Computed values

Q: What does DFT-PBEsol give for CoFeNi2 in Pmmm (remark: not the ground state)?
A: The mass per unit volume is 9.246 g/cm³, the average nearest-neighbour interatomic distance is 2.437 angstrom, the lattice parameter along the a axis is 2.443 angstrom, the lattice parameter b is 3.488 angstrom, the lattice parameter c is 4.894 angstrom and the average Co-site bond length (12 nearest neighbors) is 2.449 angstrom.

Q: What does DFT-PBE give for Hf5ZrN6 in P-6m2 (-2.4% biaxial strain in the (11-20) plane)?
A: The lattice parameter along the a axis is 3.110 angstrom, the lattice parameter c is 15.96 angstrom, the mass per unit volume is 13.02 g/cm³, the average nearest-neighbour interatomic distance is 2.217 angstrom, the shortest Zr–X distance (X in the first shell) is 2.240 angstrom and the first-shell Zr bond distance (max.) is 2.279 angstrom.

Q: What does PBE+D3(BJ) give for W4S3Se5 in P3m1 (-1% biaxial strain in the (0001) plane)?
A: The energy difference ΔE with respect to the unstrained lattice is 3.313 meV atom⁻¹ and the half-trace of the in-plane stress tensor (compression negative) is -2.697 GPa.

Task: estimate the DFT-PBE result for Er2Fe5Pb in Cmcm.
Answer: average volume per atom 17.8 Å^3/atom

Q: What does DFT-PBEsol give for CeIrKO4 in I4mm?
A: The average volume per atom is 13.3 Å^3/atom.

Q: What does MACE-MPA-0+D3(BJ) (machine-learned potential) give for GaIn3P4 in P-4m2 (+1.6% (001) biaxial strain, out-of-plane dimension fixed)?
A: The frequency of the lowest Γ-point optical mode (negative values denote imaginary frequencies) is 64.00 cm-1.

Task: estimate the HSE06@PBE result for Al2BrP in R3m.
Answer: theoretical Eg 1.11 eV

Q: What does PBE+U give for Co4EuIn2Ni5 in P4/mbm?
A: The average volume per atom is 14.0 Å^3/atom.

Q: What does DFT (LDA) give for MgSe2Zn in P3m1?
A: The frequency of the lowest Γ-point optical mode (negative values denote imaginary frequencies) is 49.36 cm-1.

Task: estimate the MACE-MPA-0+D3(BJ) (machine-learned potential) result for BiSb3SeTe5 in R3m.
Answer: frequency of the lowest Γ-point optical mode (negative values denote imaginary frequencies) 23.57 cm-1

Q: What does DFT-PBEsol give for NbO4Zr in P-4m2?
A: The near-Fermi-level density of states (DOS, window half-width ≈ 0.2 eV) is 0.628 states/eV per atom.

Task: estimate the DFT (LDA) result for Sr2ZrTiO6 in Amm2.
Answer: enthalpy of formation -3.61 eV per atom

Q: What does DFT (LDA) give for BaCaHf2O6 in I4mm (remark: without LO-TO splitting)?
A: The ω_max(Γ) is 853 cm-1.

Task: estimate the DFT-HSE06 result for Pb2Zn2Se3Te in Pm.
Answer: theoretical Eg 1.29 eV

Task: estimate the MACE-MPA-0 (machine-learned potential) result for CoGePd5Si2 in Pm.
Answer: enthalpy of formation -0.58 eV per atom

Task: estimate the Stillinger-Weber (force field) result for S2SeZn3 in Cm (uniaxially strained by -1.6% along [100]).
Answer: energy difference ΔE with respect to the unstrained lattice 1.557 meV atom⁻¹ and uniaxial stress (tension positive) -1.464 GPa

Q: What does DFT-r2SCAN give for niobium ditelluride (NbTe2) in Pa-3?
A: The near-Fermi-level density of states (DOS, window half-width ≈ 0.4 eV) is 1.165 states/eV per atom.

Task: estimate the DFT-r2SCAN result for CHfNTi in R3m (uniaxially strained by -1.5% along [0001]).
Answer: average volume per atom 10.9 Å^3/atom

Task: estimate the WC result for Heusler LiAg2In in Fm-3m (+2% uniaxial strain along [111], other dimensions held).
Answer: theoretical Eg 0.00 eV

Q: What does PET-MAD-S 1.6+D3(BJ) (machine-learned potential) give for GaIn7Se7Te in P3m1?
A: The average volume per atom is 29.3 Å^3/atom.

Task: estimate the PET-OMat-S (machine-learned potential) result for Co4FePt3 in I4/mmm (+3% biaxial strain in the (001) plane).
Answer: average volume per atom 13.3 Å^3/atom

Q: What does DFT-PBEsol give for CdHgTe2 in P4/mmm?
A: The Debye characteristic temperature from elastic data is 178.3 K.

Q: What does DFT-PBEsol give for GaIn5P6 in P3m1 (uniaxially strained by -1.5% along [0001])?
A: The average volume per atom is 24.3 Å^3/atom.

Q: What does DFT-PBEsol give for LiCAF (LiCAF) (ε_biax = +0.75% in the (0001) plane)?
A: The lattice parameter along the a axis is 5.041 angstrom, the lattice parameter c is 9.563 angstrom, the mass per unit volume is 2.967 g/cm³, the average nearest-neighbour interatomic distance is 1.891 angstrom, the shortest Li–X distance (X in the first shell) is 2.017 angstrom and the first-shell Li bond distance (max.) is 2.017 angstrom.
In the lab, unstrained LiCaAlF6 (P-31c) shows a = 5.008, c = 9.643 Å. In the lab, unstrained LiCaAlF6 (colquiriite, P-31c) shows a density of 2.94 g/cm³ (measured specific gravity).

Task: estimate the DFT-r2SCAN result for anti-NiAs-type niobium nitride (ε_biax = +1% in the (0001) plane).
Answer: lattice parameter along the a axis 2.999 angstrom, lattice parameter c 5.554 angstrom, mass per unit volume 8.208 g/cm³, average nearest-neighbour interatomic distance 2.219 angstrom, shortest N–X distance (X in the first shell) 2.219 angstrom and first-shell N bond distance (max.) 2.219 angstrom
In experiments on unstrained NbN (δ', anti-NiAs type, P63/mmc), a = 2.968, c = 5.535 Å (nominal formula, NbNx). In experiments on unstrained NbN (δ, cubic, Fm-3m), the density is 8.3 g/cm³.

Task: estimate the PET-OMAD-S (machine-learned potential) result for CGeSnTi in P3m1.
Answer: enthalpy of formation 0.45 eV per atom

Task: estimate the DFT-PBE result for sodium ferrite (NaFeO2) in C2/m (ε_biax = -1.5% in the (001) plane).
Answer: average volume per atom 10.6 Å^3/atom
In the lab, unstrained NaFeO2 (Pna21) shows a volume of 13.60 Å³/atom (diffraction).

Q: What does r2SCAN+D3(BJ) give for Nb3Se7TeW in P3m1 (ε_biax = -1.5% in the (0001) plane)?
A: The average volume per atom is 21.8 Å^3/atom.

Task: estimate the RPBE result for lanthanum niobate (LaNbO4) in P-4m2 (remark: doubtful: it includes the strain energy of another functional's geometry).
Answer: enthalpy of formation -2.75 eV per atom

Q: What does GW (G0W0 from PBE) give for cubic perovskite potassium calcium fluoride?
A: The theoretical Eg is 9.76 eV.
Measurements on KCaF3 (Pnma) find a band gap of 10.86 eV.

Task: estimate the PBEsol0 result for wurtzite cadmium telluride.
Answer: theoretical Eg (direct) 1.901 eV
Experiment gives CdTe (P63mc) a band gap of 1.47 eV (film, UV-Vis absorption).

Q: What does PBE+U give for Gd2GePt2 in Fdd2?
A: The largest on-site spin moment is 6.990 μ_B.